DFT results

Sr₄Te₃ [R-3m], (10-11)-oriented surface, 11.9 Å thick layer by HSE06 hybrid DFT -> computed band-gap energy 0.0 eV
Al₆Sc₂Y [P6/mmm] by r2SCAN meta-GGA -> computed band-gap energy 0.0 eV
S₂TeZr [Pm] by MN12-SX -> computed band-gap energy 0.0 eV
I₂O₂Sr₂Zn [I4/mmm], 2D sheet, 2-layer by rVV10 -> computed band-gap energy 1.4 eV
L12 NbRu₃, (3 1 1)-oriented surface, 7.0 Å thick layer by r2SCAN+D3(BJ) -> computed band-gap energy 0.0 eV [experimental value: bulk NbRu3 (phase not stated): band gap = 0 eV (a metal, no gap)]
Co₃Ga₄NiPt₄ [P-1] by DFT (PBEsol) -> computed band-gap energy 0.0 eV
Br₅ClCs₂LaNa [I4mm] by HSE06@PBE -> computed band-gap energy 5.7 eV
fcc platinum, (3 1 1)-oriented surface, 7.1 Å thick layer by HSE06 hybrid DFT -> computed band-gap energy 0.0 eV [experimental value: bulk Pt (Fm-3m): band gap = 0 eV (a metal, no gap)]
Ca₆Eu [R-3] by r2SCAN meta-GGA -> computed band-gap energy 0.0 eV
MgLaAu2Zn2 [P-3m1], (11-20) surface, 8.9 Å film by vdW-DF3-opt1 -> computed band-gap energy 0.0 eV
Br₄HgTi₂ [C2/m], (0 1 0)-oriented surface, 5.2 Å thick layer by HISS -> computed band-gap energy 1.9 eV
CdRbSe₂Tl [C2/m], (0 1 0)-oriented surface, 6.6 Å thick layer by HSE06 hybrid DFT -> computed band-gap energy 2.3 eV
titanium monoboride [Cmcm], (1 0 0)-oriented surface, 8.1 Å thick layer by HSE06 hybrid DFT -> computed band-gap energy 0.0 eV [experimental value: bulk TiB (Pnma): band gap = 0 eV (a metal, no gap)]
orthorhombic antiperovskite OSiSr₃, (1 0 0)-oriented surface, 10.6 Å thick layer by HSE06 hybrid DFT -> computed band-gap energy 0.5 eV [experimental value: OSiSr3 (Pnma): optical gap = 0.84 eV (from a Tauc plot for a direct gap, at room temperature, by diffuse reflectance, on a pressed powder)]
Co2Ni [I41/amd], (001) surface, 5.2 Å film by DFT (PBEsol) -> computed band-gap energy 0.0 eV
Zr2Si2TeS [P4mm] by HSE06 hybrid DFT -> computed band-gap energy 0.0 eV
Zr5Te4 [I4/m] by HSE06 hybrid DFT -> computed band-gap energy 0.0 eV
Mg5Bi, (10-10) film, about 8 Å thick ({11-20} on the underlying hexagonal axes), with In for the outermost Mg by HSEsol -> computed band-gap energy 0.0 eV
Sc2Se2Te [Immm] by HSE06 hybrid DFT -> computed band-gap energy 1.5 eV
MoSe₂Te₂V [Pm], 2D sheet, 2-layer by HSE06 hybrid DFT -> computed band-gap energy 0.0 eV
Ti3In [P4/mmm] by optB88-vdW -> computed band-gap energy 0.0 eV
CN₂NbZr₂ [P-3m1] by DFT (PBEsol) -> computed band-gap energy 0.0 eV
HfInIr [P-62m], (10-10)-oriented surface, 15.5 Å thick layer by HSEsol -> computed band-gap energy 0.0 eV
CuIr, (100)-oriented film, approximately 11 Å thick, {111} in cubic notation by r2SCAN meta-GGA -> computed band-gap energy 0.0 eV
Al₅Si [P-62m], (10-10)-oriented surface, 16.9 Å thick layer by r2SCAN meta-GGA -> computed band-gap energy 0.0 eV
MnCo4 [I4/m], (101) surface, 8.7 Å film by HISS -> computed band-gap energy 0.0 eV
CsRb3Cd2Pb2 [Pm] by HSE12s -> computed band-gap energy 0.3 eV
barium hexaboride [Pm-3m] by vdW-DF3-opt1 -> computed band-gap energy 0.0 eV
PtRh [I4₁/amd], (1 1 0)-oriented surface, 6.8 Å thick layer by HSE06 hybrid DFT -> computed band-gap energy 0.0 eV
CdPbHg6Se8 [Pm] by TASK -> computed band-gap energy 0.5 eV
La4Au2Ag3 [P-3m1] by HSE06 hybrid DFT -> computed band-gap energy 0.0 eV
FFeO₃Te [P2₁/c] by HSE12s (remark: not the ground state) -> computed band-gap energy 4.1 eV